When Ti$_4$AlN$_4$ (I4/m, no. 87) is calculated with r2SCAN, the mean density of states in a window of roughly ±0.2 eV centred on E$_F$ is 0.423 states/eV per atom, the Hill shear modulus is 133.4 GPa, the Young's modulus (Voigt–Reuss–Hill average) is 336.6 GPa, the c$_{11}$ is 370.4 GPa, the c$_{12}$ is 185.6 GPa and the c$_{13}$ is 122.5 GPa.
We ran PBEsol on LaCaPS (R$\bar{3}$m, no. 166) and found that its frequency of the lowest Γ-point optical mode (negative values denote imaginary frequencies) is 68.20 1/cm.
We ran N12 on CoNi$_3$ (P$\bar{6}$m2, no. 187) (+1% biaxial strain in the (0001) plane) and found that its average Fermi velocity is 2.218 10⁵ m/s, its spin polarization near the Fermi level is -79.45 %, its largest local spin magnetic moment μ$_{spin}$ is 1.631 Bohr magnetons, its E(ε) − E(0) is 2.262 meV atom⁻¹ and its average in-plane normal stress (+ tensile, − compressive) is 3.881 GPa. In experiments on unstrained CoNi3 (alloy, Fm-3m), the ordered moment is 1.9 μB (for Co, neutron diffuse scattering).
When YCoRuGe2 (I-4m2) is calculated with MACE-MPA-0 (machine-learned potential), the compression modulus is 122 GPa.
We ran HSE06 on SrAg$_2$Al$_2$ (P4/nmm, no. 129) (remark: without LO-TO splitting) and found that its ω$_{max}$(Γ) is 242 1/cm.
When Zn$_2$LaBiO$_6$ (R$\bar{3}$, no. 148) is calculated with PET-OMat-S (machine-learned potential), the atomic volume is 14.8 Å³ per atom.
We ran PBEsol on Ni$_2$AgCu$_5$ (C2/m, no. 12) (-2% biaxial strain in the (010) plane) and found that its net magnetic moment μ is 0.03 μB per atom.
When BaAl$_2$V$_2$O$_8$ (P$\bar{3}$, no. 147) (on the lattice of BaAl2Zr2O8) is calculated with r2SCAN, the largest local spin magnetic moment μ$_{spin}$ is 0.996 Bohr magnetons.